Calculated properties

F3Hg3O2Tl (space group Cm) by r²SCAN+rVV10 => average volume per atom 16.4 Å³/atom
AuLi2Mg (space group F-43m) by r2SCAN => E_form -0.43 eV/atom
F5KMnPd (space group Amm2) by r²SCAN+U => theoretical smallest direct gap 1.72 eV
BeF6LiSb (space group P2_1) by r2SCAN => theoretical VBM–CBM gap 5.70 eV
I2Sb2SiTa4 (space group C2/m) by r²SCAN+rVV10 => net magnetic moment μ 0.00 μB per atom
CsDySe3Zn (space group Cmcm) by r²SCAN+rVV10 => average volume per atom 29.5 Å³/atom; vs experiment: volume = 29.59 Å³/atom (153 K, diffraction)
H2KN3 (space group Cmme) by HSE06 => theoretical smallest direct gap 2.86 eV
cubic K2SiF6 (space group Fm-3m) by PBE0 => average volume per atom 15.3 Å³/atom; vs experiment: volume = 14.95 Å³/atom (298 K, diffraction)
CdMnS2 (space group R3m) by r2SCAN => average volume per atom 23.4 Å³/atom
Pt2SnTm (space group Fm-3m) by PBE => crystal density 14.49 g/cm^3, total DOS at the Fermi energy 0.47 per eV per atom
CuF6Na4 (space group P-1) by HSE06 => E_form -2.55 eV/atom
Fe4Na5O8 (space group P1) by r2SCAN => theoretical smallest direct gap 0.25 eV
NiS4Ta5 (space group Aem2) by r2SCAN => average volume per atom 17.3 Å³/atom
Cl3Co8O17P4 (space group P1) by HSE06 => theoretical VBM–CBM gap 2.63 eV
B2Ce2Co5 (space group R-3m) by PBE => theoretical VBM–CBM gap 0.00 eV
FK2ScTe2 (space group P6_3/mmc) by r²SCAN+rVV10 => average volume per atom 28.1 Å³/atom
CrMn3O8Rb (space group Cm) by r²SCAN+rVV10 => net magnetic moment μ 0.00 μB per atom
W2Re4BeB2 (space group Pbcn) by r2SCAN => average volume per atom 11.9 Å³/atom
B3O6V (space group P-1) by r²SCAN+U => energy relative to competing phases 54 meV/atom
F4KOPa (space group C2/m) by HSE06 => theoretical smallest direct gap 5.45 eV
LiPb6Pr (space group P6_3/mmc) by r2SCAN (remark: 4f moments left out) => net magnetic moment μ 0.00 μB per atom
LaAlGe (space group P42mc) by r2SCAN => average volume per atom 23.6 Å³/atom; vs experiment: LaAlGe (I41md): volume = 23.23 Å³/atom (diffraction)
GaLaO4Sr (space group I4mm) by r²SCAN+rVV10 => crystal density 6.48 g/cm^3, energy relative to competing phases -18 meV/atom, E_coh per atom 6.01 eV/atom; vs experiment: GaLaO4Sr (K2NiF4 type, I4/mmm): density = 6.388 g/cm³
kermesite (OS2Sb2) by r²SCAN+D4 => crystal density 4.78 g/cm^3, energy relative to competing phases -5 meV/atom; vs experiment: density = 4.6 g/cm³ (kermesite, specific gravity of natural mineral)